compound	symmetry	system	functional	remark	result	observed
CaRhO6Cl	P312	-	r2SCAN	doubtful: two programs disagree under PBEsol	mean clamped-ion dielectric constant 6.838; direction-averaged n(0) 2.615	-
lithium iridium sulfide LiIrS2	P-3m1, trigonal	-	rev-vdW-DF2	-	hole effective mass (harmonic mean over directions) 0.746 mₑ; G_Hill 45.21 GPa; VRH Young's modulus 113.8 GPa; second-order elastic constant C11 198.3 GPa; second-order elastic constant C12 64.78 GPa	-
intermetallic TaOs2In	Fm-3m, cubic	-	HSE06	-	lowest q = 0 optical phonon frequency ν_opt (minus sign if imaginary) 139.9 1/cm	-
intermetallic Ta2Nb3	Fmmm, orthorhombic	-	LDA	-	formation energy per atom 0.00 eV atom⁻¹	-
intermetallic Sc2PtCuAl4	Amm2, orthorhombic	-	PET-MAD-S 1.6 (machine-learned potential)	-	bulk modulus B0 101 GPa	-
gamma-InSe	R3m	-2% uniaxial strain along [1-100]	HSE06+D3	-	length of lattice vector c 25.84 Å; D_calc 5.398 g/cm³; mean NN distance 2.626 Å; shortest Se nearest-neighbour distance 2.626 Å; distance from selenium to the furthest atom in its first coordination sphere 2.637 Å; average Poisson strain 0.454 %	unstrained InSe (rhombohedral, R3m): a = 4.005, c = 24.96 Å (X-ray diffraction), density 5.53 g/cm³
intermetallic V2Pd3	I4/mmm, tetragonal	-	r2SCAN	-	mean atomic volume 14.1 Å³ per atom	-
Ca2CN2O	R-3m, rhombohedral	-	HSE06	-	D_calc 2.673 g/cm³; mean NN distance 1.829 Å; a 3.550 Å; length of lattice vector c 23.25 Å; mean bond length between the Ca site and its 6 nearest neighbours 2.441 Å	-
PbAt2	P6_3mc, hexagonal	-1.2% strain applied along the [11-20] axis	rVV10	doubtful: the cell may not be fully relaxed; without LO-TO splitting	ω_max(Γ) 107 1/cm	-
SnY4N2S	P-6m2, hexagonal	-	r²SCAN+SOC	-	mean atomic volume 19.4 Å³ per atom	-
Al2InBSb4	R3m, rhombohedral	-	HSE06	doubtful: it includes the strain energy of another functional's geometry	formation energy per atom 0.07 eV atom⁻¹	-
CdYAsSe	R3m	-	LDA	without LO-TO splitting	ω_max(Γ) 232 1/cm	-
thallium vanadium oxide Tl3VO4	Imm2, orthorhombic	-	HISS	-	mean atomic volume 20.0 Å³ per atom	-
PbIn2Br2I2	C2/m, monoclinic	+0.8% (100) biaxial strain	HSE06	-	theoretical lowest direct bandgap 2.236 eV	-
intermetallic WNi4	I4/m, tetragonal	+2.4% strain applied along the [110] axis	PET-OMAD-S (machine-learned potential)	-	mean atomic volume 11.4 Å³ per atom	unstrained WNi4 (I4/m): volume 11.67 Å³/atom (diffraction)
AgSrAsO4	Cmcm, orthorhombic	-	TPSS	doubtful: it includes the strain energy of another functional's geometry	formation energy per atom -1.61 eV atom⁻¹	-
CaK2I3Br	Cm, monoclinic	-	GW (G₀W₀@r²SCAN)	-	theoretical E_gap 6.07 eV	-
intermetallic Pd10ZnHg	C2/m, monoclinic	-	GAM	-	formation energy per atom -0.17 eV atom⁻¹	-
KAlSe2	I-42d	-	LAK	-	average electron effective mass 0.28 mₑ	-
scandium aluminum nitride Sc7AlN8	Cmmm, orthorhombic	-	r2SCAN	-	lowest q = 0 optical phonon frequency ν_opt (minus sign if imaginary) 172.9 1/cm; direction-averaged lattice contribution to the thermal conductivity at room temperature 14.60 W/mK; average lattice thermal conductivity of the isotopically pure crystal at room temperature 14.61 W/mK	-
chromium gallium sulfide CrGa2S4	P-3m1, trigonal	-0.75% (0001) biaxial strain	HSE06	-	magnetic moment 0.57 μB per atom	-
TaTi5C3	P31m	-	GFN1-xTB (tight binding)	-	mean atomic volume 11.8 Å³ per atom	-
indium gallium zinc oxide InGaZnO4	R3m, rhombohedral	-3% (11-20) biaxial strain	PBEsol	-	strain-induced change in total energy 16.13 meV/atom; average of the two in-plane principal stresses (tension taken as positive) -6.783 GPa	-
gallium aluminum arsenide GaAl2As3	P3m1, trigonal	-2% (10-10) biaxial strain	PBEsol	-	mean atomic volume 22.2 Å³ per atom	-
V2MoO8	Cmm2	-0.75% uniaxial strain along [010]	MACE-MPA-0 (machine-learned potential)	-	strain-induced change in total energy 0.431 meV/atom; uniaxial stress (tension positive) -1.281 GPa	-
intermetallic Sc2Co	I4/mcm, tetragonal	-	HSE06	-	mean atomic volume 18.5 Å³ per atom	volume 19.04 Å³/atom (diffraction)
Zr2TiAu	P4/mmm	-	LDA	-	formation energy per atom -0.32 eV atom⁻¹	-
GaIn2BAs4	Pmm2, orthorhombic	-	r²SCAN+D4	-	theoretical lowest direct bandgap 0.202 eV	-
intermetallic La6InAgZn4	I4/mmm, tetragonal	+2.4% strain applied along the [001] axis	r²SCAN+SOC	-	density of states N(E) averaged over approximately EF ± 0.4 eV 0.922 states/eV per atom; strain-induced change in total energy 1.718 meV/atom; uniaxial stress (tension positive) 0.814 GPa	-
scandium indium selenide ScInSe2	P6_3/mmc, hexagonal	-2% (0001) biaxial strain	r²SCAN-L	-	mean atomic volume 24.8 Å³ per atom	-
Ga3InTe2Se2	R3m, rhombohedral	-	r²SCAN+D4	-	lowest q = 0 optical phonon frequency ν_opt (minus sign if imaginary) 17.18 1/cm	-
scandium titanium phosphide ScTiP2	R-3m, rhombohedral	under 20 GPa pressure	PBEsol	-	mean atomic volume 14.4 Å³ per atom	-